At the HISS level, vanadium substituting for Si in 4H-CSi (Si_k site, net magnetic moment 0 μB when the charge is +1 and 1 μB when it is 0) (remark: such barriers missed their lab check, and real ones can be far lower) shows a classical hole-capture energy barrier from the crossing of the configuration-coordinate curves, initial charge 0 of 0.26 eV and an Eb (Marcus), hole capture, q = 0 of 0.23 eV.
According to RPBE//rev-vdW-DF2, an adlayer of atomic I on Ni/Si-terminated NiSi(111) (1.16 nm² cell) (remark: not checked against measurements) has a mean formation energy per adsorbate at 0.9 per nm², against I2(g) of -1.33 eV, a mean formation energy per adsorbate at 1.7 per nm², against I2(g) of -1.33 eV, a mean formation energy per adsorbate at 2.6 per nm², against I2(g) of -1.33 eV, a mean formation energy per adsorbate at 3.5 per nm², against I2(g) of -1.13 eV, a mean formation energy per adsorbate at 4.3 per nm², against I2(g) of -1.02 eV and a mean formation energy per adsorbate at 5.2 per nm², against I2(g) of -0.93 eV.
At the B2GP-PLYP-D3(BJ)//ωB97X-D3(BJ) level, the gas-phase dissociative electron attachment e⁻ + GaH2Me → GaHMe + H⁻ (remark: not checked against measurements) shows a thermodynamic energy threshold E_thr at 0 K of 2.85 eV.
At the rev-vdW-DF2 on r2SCAN+rVV10 geometries level, one Ru atom on free-standing monolayer h-BN with a divacancy (remark: not checked against measurements; the saddle is unconfirmed; assumes that the spin changes freely; leaving the opening costs more) shows a trans-sheet penetration energy barrier measured from the as-landed position of 1.21 eV.
According to HSE06 ΔSCF on r2SCAN geometries, an O atom (neighbours Ga at 1.77 Å (which has 4 O), Zn at 1.88 Å (4 O), Zn at 1.97 Å (4 O)) in amorphous In-Ga-Zn-O (In:Ga:Zn = 2:1:3) (defect-free, melt-quenched sample 2) (remark: not checked against measurements; a learned potential made the glass) has an O 1s core-level shift (CLS) from the mean O binding energy in the pristine film of -0.15 eV.
At the a collision-limit estimate on CCSD(T)//PBE0-D3(BJ) level, the gas-phase reaction AlCl2(NEtMe) → AlCl(NEtMe) + Cl (remark: not checked against measurements) shows an upper limit of log10 k∞ (k∞ in s⁻¹) at 200 °C of -37.7, an upper limit of log10 k∞ (k∞ in s⁻¹) at 300 °C of -28.2 and an upper limit of log10 k∞ (k∞ in s⁻¹) at 400 °C of -21.5.
At the optB88-vdW//rev-vdW-DF2 level, adsorbed CHC on the Ru/Si-terminated (110) surface of CsCl-type RuSi (remark: the same calculation in rev-vdW-DF2 missed its lab check) shows a formation energy relative to CH4(g) and H2(g) of 3.30 eV.
According to r2SCAN meta-GGA, interstitial F in Mo3Al (Pm-3n) (another low site, F next to 1 Al and 3 Mo, 1.47 Å from the nearest ideal Al site) has a F LVM energy (lowest of 3 modes, fixed host) of 49 meV, an energy quantum of the second-highest of the three localised fluorine vibrations with the host held fixed of 49 meV and a vibrational quantum hν of F in a rigid host (stiffest of three modes) of 55 meV.
At the ωB97X-D3(BJ) level, gaseous AsS (name: arsenic monosulfide) shows a Hirshfeld charge q(As) of 0.16 e, a Hirshfeld charge q(S) of -0.16 e, an integrated spin density on the As atom (Hirshfeld partitioning) of 0.71 and an integrated spin density on the S atom (Hirshfeld partitioning) of 0.29.
According to optB88-vdW//rev-vdW-DF2, MoI2 adsorbed on Si-terminated Mo3Si(110) (remark: the same calculation in rev-vdW-DF2 missed its lab check) has a formation energy w.r.t. Mo(s) + HI(g) + H2(g) of -2.96 eV.
According to HISS, Re on Zr's site in monoclinic ZrO2 (P21/c) (net spin 3 μB at charge 0 and 2 μB at charge -1) has a ΔQ (0/-1) of 1.29 amu^½ Å and a ΔR_max between charge states 0 and -1 of 0.14 angstrom.
At the r2SCAN + SOC level, C14 Os2Sc (remark: not checked against measurements) shows an electron-phonon coupling parameter of 1.11, a λtr (∥ a) of 1.07, a c-axis transport electron–phonon coupling constant of 1.10 and a logarithmic mean phonon energy, ω_log of 13.8 meV. In the lab, Os2Sc (P63/mmc) shows an electron–phonon coupling constant of 0.64 (hexagonal Laves C14, MgZn2-type, by McMillan's formula, heat capacity with McMillan inversion).